Computed values

compound; symmetry; system; measured; method; remark; result
Sn₄HfS₈Se₂; #156; -; -; optB88-vdW; doubtful: it includes the strain energy of another functional's geometry; ΔE_f -0.74 eV atom⁻¹
AgNi₃Li₃O₈; #166; -; -; LDA (VWN); -; "DOS near E_F (about ±0.4 eV) 0.537 states/eV per atom; electron spin polarization in an energy window around E_F 41.88 %; highest spin magnetic moment among all atomic sites 0.563 Bohr magnetons"
zinc-blende AlAs; F-43m; at 2 GPa; AlAs (F-43m) at ambient pressure: a = 5.66 Å (298 K), density = 3.729 g/cm³ (300 K); PBE; -; "unit-cell parameter a 5.679 Å; volumetric mass density 3.695 g cm⁻³; average nearest-neighbor distance 2.459 Å; shortest As nearest-neighbour distance 2.459 Å; distance from arsenic to the furthest atom in its first coordination sphere 2.459 Å; volume strain ε_V -2.757 %"
TiO2; Pnma; -3% biaxial strain in the (001) plane; unstrained TiO2 (anatase, I41/amd): band gap = 3.3 eV; PBE; -; computed energy gap 3.13 eV
In₂NiCu₃Ag₂; #160; at 3 GPa; -; PBE; -; DOS near E_F (about ±0.2 eV) 0.345 states/eV per atom
wurtzite InN; -; -; "C12 = 104 GPa (298 K); InN (P63mc): C11 = 225 GPa (film, grazing-incidence inelastic x-ray scattering), C13 = 108 GPa (film, grazing-incidence inelastic x-ray scattering), C33 = 265 GPa (film, grazing-incidence inelastic x-ray scattering)"; GFN1-xTB (tight binding); -; "G_Hill 28.52 GPa; E_VRH 76.15 GPa; elastic tensor component C11 118.7 GPa; elastic tensor component C12 57.06 GPa; elastic tensor component C13 52.35 GPa; elastic tensor component C33 131.1 GPa"
TiSiN₂O; #4; biaxial ε_∥ = +1.5%, (001) plane; -; PW91; -; computed lowest direct band-gap energy E_dir 2.401 eV
Sn2S3Se; -; sheet, on the lattice of Mo2S3Se; -; PBE; -; DOS near E_F (about ±0.2 eV) 0.220 states/eV per atom
HfCSi₂Te₈; #156; -; -; rev-vdW-DF2; -; ΔE_f 0.72 eV atom⁻¹
CrLiCs₃O₄; #15; -; -; r2SCAN; -; highest spin magnetic moment among all atomic sites 2.060 Bohr magnetons
Ti₃SrBa₂O₉; #35; biaxial ε_∥ = -3.6%, (010) plane; -; LDA; -; computed energy gap 1.61 eV
RbN₂; #139; biaxial ε_∥ = -0.75%, (100) plane; -; r2SCAN; -; "DOS near E_F (about ±0.2 eV) 0.648 states/eV per atom; average v_F 3.371 10⁵ m/s; energy relative to the unstrained structure 0.399 meV/atom; ⟨σ_∥⟩ (tension positive) -0.345 GPa"
Pt₃Te₂; -; two-dimensional crystal, strained +1% along both in-plane axes; -; PBE; -; "average nearest-neighbor distance 2.656 Å; z_max − z_min of the atomic positions 5.147 Å; shortest Te nearest-neighbour distance 2.574 Å; distance from tellurium to the furthest atom in its first coordination sphere 2.779 Å"
SnZrSrBaO₆; #47; -; -; rigid-ion Morse (force field); -; lowest q = 0 optical phonon frequency ν_opt (minus sign if imaginary) 64.10 cm-1
wurtzite ZnO; #186; -; volume = 11.80 Å³/atom (diffraction); PW91; -; volume 12.1 Å^3/atom
WNb₂TaGe₄; #160; -; -; PW91; -; DOS near E_F (about ±0.2 eV) 0.569 states/eV per atom
Zn3BiFeO6; Cm; -; -; PBE+U; -; magnetic moment per atom 0.00 μB per atom
Al₆P₂As₃Sb; #8; +1.6% strain along [001], no Poisson relaxation; -; GFN1-xTB (tight binding); -; lowest q = 0 optical phonon frequency ν_opt (minus sign if imaginary) 50.24 cm-1
MoWC; #30; +3% strain along [100], no Poisson relaxation; -; PBEsol; -; "DOS near E_F (about ±0.4 eV) 0.533 states/eV per atom; energy relative to the unstrained structure 17.64 meV/atom; uniaxial stress σ (positive in tension) 15.11 GPa"
MoW₂O₉; #65; biaxial ε_∥ = +3%, (001) plane; -; PBEsol; doubtful: the gap is so narrow that the bands may be inverted; average electron effective mass 0.23 m_e
Sn₂ReMoSe₈; #156; lattice fixed to that of MoReSn₂S₈; -; PBE; -; DOS near E_F (about ±0.4 eV) 0.492 states/eV per atom
Cd2ZnS2Se; Imm2; -2.4% uniaxial strain along [010]; -; Stillinger-Weber (force field); -; "energy relative to the unstrained structure 3.984 meV/atom; uniaxial stress σ (positive in tension) -2.157 GPa"
B2 TiCo; Pm-3m; -; bulk modulus = 154 GPa; MACE-MPA-0 (machine-learned potential); -; K_0 163 GPa
molybdite (MoO₃); -; -; MoO3 (orthorhombic alpha-MoO3, Pnma): smallest direct gap = 3.2 eV (nanostructure, diffuse reflectance spectroscopy); LDA; -; computed lowest direct band-gap energy E_dir 2.571 eV
PtVSe₄; #12; biaxial ε_∥ = +1.2%, (100) plane; -; PBE+D3(BJ); -; volume 20.2 Å^3/atom
ReSSe; -; two-dimensional crystal; -; PBE; -; "average nearest-neighbor distance 2.450 Å; z_max − z_min of the atomic positions 3.421 Å; unit-cell parameter a 3.129 Å; mean distance between the rhenium site and the 6 closest atoms 2.491 Å"
B2 AlPt; -; -; -; EAM (force field); -; volume 15.4 Å^3/atom
AgGaSeTe; Cm; -; -; r2SCAN; -; "DOS near E_F (about ±0.2 eV) 0.358 states/eV per atom; average v_F 6.663 10⁵ m/s"
fluorite-type NiSi₂; -; uniaxial strain ε = +1% along [111]; -; LDA; -; "DOS near E_F (about ±0.2 eV) 0.288 states/eV per atom; average v_F 6.690 10⁵ m/s; energy relative to the unstrained structure 0.922 meV/atom; uniaxial stress σ (positive in tension) 2.228 GPa"
ordered PbZnS₁.₇₅Se₀.₂₅; #8; -; -; PBEsol; -; computed lowest direct band-gap energy E_dir 1.809 eV
LiNa₂S₃; #38; (001)-plane biaxial strain: +2%, cell clamped out of plane; -; RPBE; -; average electron effective mass 0.38 m_e
Fe₄TiY; #216; -; -; PBE; doubtful; "DOS near E_F (about ±0.2 eV) 0.787 states/eV per atom; electron spin polarization in an energy window around E_F 14.31 %; highest spin magnetic moment among all atomic sites 1.864 Bohr magnetons"